Task: estimate the DFT (r2SCAN) result for TaNb2Ru8Co (Cm) (-0.5% biaxial strain in the (001) plane).
Answer: volume 14.2 Å³/atom

Q: What does DFT-PBEsol give for ZnSiO3 (Ibam, #72) (ε_[001] = -2%, uniaxial)?
A: The volume is 14.0 Å³/atom.
Measurements on unstrained ZnSiO3 (C2/c) find a volume of 11.05 Å³/atom (diffraction).

Q: What does DFT-PBEsol give for SnNi5Mg (P4/mmm, #123)?
A: The volume is 13.2 Å³/atom.

Q: What does DFT (r2SCAN) give for Al5FeHf (P4/mmm, #123) (under 5 GPa)?
A: The volume is 15.2 Å³/atom.

Q: What does rVV10 give for Tl2HCl (P4/mmm, #123)?
A: The volume is 28.5 Å³/atom.

Q: What does DFT-PBEsol give for NiPdCo2Sn4 (Amm2, #38)?
A: The volume is 16.7 Å³/atom.

Task: estimate the DFT (r2SCAN) result for VPd3 (P63/mmc) (+1.5% biaxial strain in the (0001) plane) (remark: doubtful).
Answer: volume 14.7 Å³/atom
In the lab, unstrained VPd3 (I4/mmm) shows a volume of 14.34 Å³/atom (diffraction).

Q: What does DFT (r2SCAN) give for Bi2K2RbHg3 (P3m1, #156)?
A: The volume is 36.6 Å³/atom.

Task: estimate the DFT-PBEsol result for SrCd2YTe4 (Cmmm).
Answer: volume 30.5 Å³/atom

Q: What does WC give for BaNb4O6 (P4/mmm)?
A: The volume is 13.0 Å³/atom.

Task: estimate the DFT (LDA) result for ZnCdBeSe3 (Imm2, #44) (ε_[010] = -1.2%, uniaxial).
Answer: volume 21.4 Å³/atom

Task: estimate the DFT-PBEsol result for HfTa2W8 (C2/m) (+0.75% uniaxial strain along [001]).
Answer: volume 16.3 Å³/atom